SrAuSn2 (Cmcm) by optB88-vdW → calculated band gap 0.00 eV
CsBe2I5 (C2) by r²SCAN → calculated band gap 4.58 eV
Mo3Co4Sn2 (P-3m1), +3.38% shear strain between [1-100] and [0001] by HSE → calculated band gap 0.00 eV
MgY2GaO (P4/mmm) by LDA → calculated band gap 0.00 eV
Ag2SnS2Te (Cmc21), uniaxial [100] strain of +1.5% by HSE → calculated band gap 1.20 eV
RbLiAuBr4 (Pmmm) by r²SCAN → calculated band gap 0.00 eV
Ti2CoAl5 (P4/mmm), under 3 GPa pressure by r²SCAN → calculated band gap 0.00 eV
NbMoTe4 (P-3m1) by HSE → calculated band gap 0.00 eV
SrCu2SiS4 (P-42c), under 4.5 GPa pressure by r²SCAN → calculated band gap 1.18 eV; vs measured: SrCu2SiS4 (P3121) at ambient pressure: band gap = 3.04 eV (powder, 295 K, diffuse reflectance)
CaInVF6 (P312), uniaxial [0001] strain of -1% by r²SCAN → calculated band gap 0.99 eV
Mg2Au2Ga (Immm) by HSE → calculated band gap 0.00 eV
LaMnIn5 (P4/mmm), ε_biax = -0.5% in the (100) plane by WC → calculated band gap 0.00 eV
Hf9Ni11 (I4/m) by HSE12s → calculated band gap 0.00 eV
ScB3N4 (P-43m), P-43m order by r²SCAN → calculated band gap 3.32 eV
NbCoCu4 (F-43m), -1.5% biaxial strain in the (001) plane by GGA-PBEsol → calculated band gap 0.00 eV
PdMoO4 (P2/c) by LDA → calculated band gap 0.00 eV
Pd3Ag (Cmmm) by GGA-PBEsol → calculated band gap 0.00 eV
scotlandite (lead sulphite) by HSE06@PBE → calculated band gap 4.36 eV
LiH2OCl (Pmma) by LDA → calculated band gap 5.65 eV
MgZnPb (P63/mmc) by r2SCAN+SOC → calculated band gap 0.00 eV
MoSeTe (P1) by r2SCAN+D3(BJ) → calculated band gap 0.00 eV
lead monosulfide (I4/mmm) by M06-2X → calculated band gap 3.19 eV; vs measured: PbS (phase not stated): band gap = 0.4 eV (195 K)
Sr2MgSe3 (P-3m1) by HSE → calculated band gap 3.07 eV
Pd2Co3Pt2Ni (I-4m2), ε_biax = -0.75% in the (100) plane by r²SCAN → calculated band gap 0.00 eV
Zn4SSe2Te (Pmm2), under 2 GPa pressure by HSE → calculated band gap 1.86 eV
Rb2Li2ZrSe4 (C222) by CAM-B3LYP → calculated band gap 6.08 eV
Ru4NiCu3Al8 (Amm2), +1% (010) biaxial strain, out-of-plane dimension fixed by GGA-PBEsol → calculated band gap 0.00 eV
CrV3P4 (Pm) by PBEsol+DMFT → calculated band gap 0.00 eV
FeIr2Zn (P4/mmm) by PBEsol+DMFT (remark: not the ground state) → calculated band gap 0.00 eV
ZrTi3B2 (P1), P1 site ordering, fraction of unlike pairs = 41% by HISS → calculated band gap 0.00 eV
Zn3CuS4 (P-43m), +3% axial strain along [111] at fixed cross-section by r²SCAN → calculated band gap 0.00 eV
CsBe4As3 (P4/mmm), -3% uniaxial strain along [001] by B3PW91 → calculated band gap 1.67 eV